{"compound": "TaW2", "space_group": "Fd-3m", "method": "DFT (r2SCAN)", "formation enthalpy [eV atom⁻¹]": 0.1}
{"compound": "Y2Ag2SiGe", "space_group": "P-6m2", "system": "(1+1) SL", "method": "DFT (r2SCAN)", "formation enthalpy [eV atom⁻¹]": -0.6}
{"compound": "NbMoB4", "space_group": "P6/mmm", "system": "(2+2) SL", "method": "DFT (r2SCAN)", "formation enthalpy [eV atom⁻¹]": -0.5}
{"compound": "HfGa2", "space_group": "P6/mmm", "method": "DFT (LDA)", "remark": "doubtful: it includes the strain energy of another functional's geometry", "formation enthalpy [eV atom⁻¹]": -0.4}
{"compound": "TiMgGa", "space_group": "P63/mmc", "method": "DFT (r2SCAN)", "formation enthalpy [eV atom⁻¹]": -0.2}
{"compound": "YRh", "space_group": "P63/mmc", "method": "SevenNet-0 (machine-learned potential)", "formation enthalpy [eV atom⁻¹]": -0.8, "experimental value": "YRh (Pm-3m): formation enthalpy -152 kJ/mol"}
{"compound": "PtCu3", "space_group": "R-3m", "method": "OFR2", "remark": "doubtful: it includes the strain energy of another functional's geometry", "formation enthalpy [eV atom⁻¹]": -0.1, "experimental value": "PtCu3 (Pm-3m): formation enthalpy -43.19 kJ/mol (powder, direct synthesis calorimetry)"}
{"compound": "SnSiO4", "space_group": "I-4m2", "method": "hybrid DFT (HSE06)", "formation enthalpy [eV atom⁻¹]": -2.0}
{"compound": "CuAuAgIn", "space_group": "P21/m", "system": "(2+2) SL", "method": "vdW-DF2", "remark": "doubtful: it includes the strain energy of another functional's geometry", "formation enthalpy [eV atom⁻¹]": 0.2}
{"compound": "ordered Zr0.5Ti0.5Ge2", "space_group": "Amm2", "method": "PET-MAD-S 1.6 (machine-learned potential)", "formation enthalpy [eV atom⁻¹]": -0.5}
{"compound": "SrGeN", "space_group": "P4/nmm", "method": "MACE-MPA-0 (machine-learned potential)", "formation enthalpy [eV atom⁻¹]": -0.6}
{"compound": "MoV4", "space_group": "I4/m", "method": "DFT-PBEsol", "formation enthalpy [eV atom⁻¹]": -0.1}
{"compound": "B2 RuAl", "method": "PET-OMat-S (machine-learned potential)", "formation enthalpy [eV atom⁻¹]": -0.6, "experimental value": "formation enthalpy -124.1 kJ/mol (powder, direct synthesis calorimetry)"}
{"compound": "AuMnS2", "space_group": "P2/c", "method": "optPBE-vdW", "remark": "doubtful: it includes the strain energy of another functional's geometry", "formation enthalpy [eV atom⁻¹]": -0.4}
{"compound": "AlVO4", "space_group": "Fd-3m", "method": "MS2", "remark": "doubtful: it includes the strain energy of another functional's geometry", "formation enthalpy [eV atom⁻¹]": -2.4}
{"compound": "ZrCrV4C2", "space_group": "C2/m", "system": "(2+2) SL", "method": "SevenNet-0 (machine-learned potential)", "formation enthalpy [eV atom⁻¹]": -0.3}
{"compound": "D022 NbPd3", "method": "BLYP", "remark": "doubtful: it includes the strain energy of another functional's geometry", "formation enthalpy [eV atom⁻¹]": -0.3}
{"compound": "MgAt2", "space_group": "I-42d", "method": "PET-MAD-S 1.6 (machine-learned potential)", "remark": "doubtful: it relaxed to a cell whose proportions differ from the given one's by over 8%", "formation enthalpy [eV atom⁻¹]": -1.1}
{"compound": "Fe6AlCd", "space_group": "Pm-3", "system": "1 + 1 superlattice", "method": "DFT (LDA)", "formation enthalpy [eV atom⁻¹]": 0.1}
{"compound": "Ir2SnGe", "space_group": "Pbcm", "system": "2 + 2 superlattice", "method": "SOGGA", "remark": "doubtful: it includes the strain energy of another functional's geometry", "formation enthalpy [eV atom⁻¹]": -0.3}
{"compound": "IrAl2", "space_group": "Fm-3m", "method": "hybrid DFT (HSE06)", "formation enthalpy [eV atom⁻¹]": -0.8}
{"compound": "Hf2OsAl3", "space_group": "P63/mmc", "method": "DFT (r2SCAN)", "formation enthalpy [eV atom⁻¹]": -0.6}
{"compound": "WC-type RuC", "method": "MS-PBEl", "formation enthalpy [eV atom⁻¹]": 0.7}
{"compound": "ZrPdPtSi2", "space_group": "I-4m2", "method": "BEEF-vdW", "formation enthalpy [eV atom⁻¹]": -0.8}
{"compound": "Hf2Ru2SiGe", "space_group": "P-6m2", "system": "(2+2) SL", "method": "AM05", "formation enthalpy [eV atom⁻¹]": -0.7}
{"compound": "Ba2Mg4Au2ZnCd", "space_group": "P4mm", "system": "(1+1) SL", "method": "SevenNet-0 (machine-learned potential)", "remark": "doubtful: it relaxed to a cell whose proportions differ from the given one's by over 8%", "formation enthalpy [eV atom⁻¹]": -0.4}
{"compound": "FeCo2Pt2Pd3", "space_group": "P4/nmm", "system": "(2+2) SL", "method": "DFT-PBEsol", "formation enthalpy [eV atom⁻¹]": 0.0}
{"compound": "K2ZnCdF6", "space_group": "P4/mmm", "system": "(2+2) SL", "method": "DFT-PBEsol", "formation enthalpy [eV atom⁻¹]": -2.5}
{"compound": "Ag3Al", "space_group": "Pmmn", "method": "DFT-PBEsol", "formation enthalpy [eV atom⁻¹]": -0.1}
{"compound": "Na2Sr2ZnHgBi2", "space_group": "P-4m2", "system": "1 + 1 superlattice", "method": "DFT (r2SCAN)", "formation enthalpy [eV atom⁻¹]": -0.6}
{"compound": "Mg2TiVIr2Zn2", "space_group": "P-4m2", "system": "1 + 1 superlattice", "method": "SG4", "formation enthalpy [eV atom⁻¹]": -0.3}
{"compound": "VZnAlGa", "space_group": "Pmm2", "system": "(4+4) SL", "method": "DFT-PBEsol", "formation enthalpy [eV atom⁻¹]": -0.2}